First-principles data

HSE06 run on Al₂As₃In₂P (space group Amm2, no. 38) finished: calculated E_g = 1.72 eV
HSE06@PBE run on ordered Mg₀.₅Cd₀.₅Te(11-20) surface (space group R3m, no. 160), 4.6 Å thick finished: calculated E_g = 3.11 eV
r2SCAN run on SrCo2As2 (space group I4/mmm) finished: calculated E_g = 0.00 eV
WC run on AuCuSn₂(10-10) surface (space group P-3m1, no. 164), 11.0 Å thick finished: calculated E_g = 0.00 eV
SCAN run on Bi2Sb2S3Te3 (space group Cm) (remark: doubtful: the gap is so narrow that the bands may be crossed or inverted) finished: calculated E_g = 0.09 eV
r2SCAN run on orthorhombic PdS₂, 2D form, 1-layer slab finished: calculated E_g = 1.42 eV [experimental value: bulk PdS2 (Pbca): band gap = 0.8 eV (powder, upper end of quoted experimental range 0.7-0.8 eV)]
PBE0@PBE run on ordered Hf₀.₅Zr₀.₅O₂ (space group P2₁, no. 4) finished: calculated E_g = 6.39 eV
PBE+D3(BJ) run on HfPtS₄ (space group P2/m, no. 10) (remark: doubtful: the cell's symmetry or starting geometry may have kept it from a lower structure) finished: calculated E_g = 0.67 eV